First-principles data

According to PET-OMAD-S (machine-learned potential), Si<sub>5</sub>Sn (space group Imm2) (biaxially strained by -3% in the (001) plane, cell otherwise fixed) (remark: without LO-TO splitting) has an ω<sub>max</sub>(Γ) of 526 cm⁻¹. According to DFT-PBE, As<sub>2</sub>In<sub>3</sub>P (space group P3m1) (ε_[0001] = +2%, uniaxial) (remark: without LO-TO splitting) has an ω<sub>max</sub>(Γ) of 284 cm⁻¹. According to DFT-PBEsol, a sheet of Se<sub>2</sub>W (remark: without LO-TO splitting) has an ω<sub>max</sub>(Γ) of 308 cm⁻¹. According to DFT-PBEsol, AlN<sub>2</sub>Sc (space group C2/m) (under biaxial strain of +0.8% in the (010) plane) (remark: without LO-TO splitting) has an ω<sub>max</sub>(Γ) of 700 cm⁻¹. According to MACE-MPA-0 (machine-learned potential), NiO<sub>6</sub>TiY<sub>2</sub> (space group P4/mmm) (remark: not the ground state; without LO-TO splitting) has an ω<sub>max</sub>(Γ) of 738 cm⁻¹. At the DFT-r2SCAN level, InN<sub>6</sub>Sc<sub>5</sub> (space group P2/m) (ε_[010] = +2%, uniaxial) (remark: without LO-TO splitting) shows an ω<sub>max</sub>(Γ) of 644 cm⁻¹. According to PET-OMat-S (machine-learned potential), Fe<sub>3</sub>Ir<sub>3</sub>Pd (space group R3) (remark: without LO-TO splitting) has an ω<sub>max</sub>(Γ) of 228 cm⁻¹. As measured, unstrained InP (zinc blende, F-43m) has a highest zone-centre phonon of 305 cm⁻¹ (single crystal, 300 K, Raman scattering). At the DFT-r2SCAN level, zinc-blende InP (space group F-43m) (+3.6% shear strain between [110] and [001]) (remark: without LO-TO splitting) shows an ω<sub>max</sub>(Γ) of 299 cm⁻¹. At the DFT-PBEsol level, CNTi<sub>2</sub> (space group P4/mmm) (remark: without LO-TO splitting) shows an ω<sub>max</sub>(Γ) of 609 cm⁻¹. At the DFT-r2SCAN level, CoTi (space group Pm-3m) (under biaxial strain of -0.75% in the (001) plane) (remark: without LO-TO splitting) shows an ω<sub>max</sub>(Γ) of 248 cm⁻¹. According to DFT (LDA), Al<sub>2</sub>CdO<sub>6</sub>Sn (space group P-3m1) (remark: without LO-TO splitting) has an ω<sub>max</sub>(Γ) of 839 cm⁻¹. At the DFT-PBEsol level, PbSi5 (space group P3m1) (remark: without LO-TO splitting) shows an ω<sub>max</sub>(Γ) of 475 cm⁻¹. At the PET-OMat-S (machine-learned potential) level, Cd<sub>2</sub>HgSSe<sub>2</sub> (space group Imm2) (remark: without LO-TO splitting) shows an ω<sub>max</sub>(Γ) of 251 cm⁻¹. According to SevenNet-l3i5 (machine-learned potential), Cd<sub>2</sub>HgO<sub>3</sub> (space group Cm) (remark: without LO-TO splitting) has an ω<sub>max</sub>(Γ) of 427 cm⁻¹. According to optB88-vdW, antiperovskite InLa<sub>3</sub>N (space group Pm-3m) (remark: without LO-TO splitting) has an ω<sub>max</sub>(Γ) of 266 cm⁻¹. According to DFT-PBEsol, BrNaSiSr<sub>2</sub> (space group P4mm) (remark: without LO-TO splitting) has an ω<sub>max</sub>(Γ) of 270 cm⁻¹.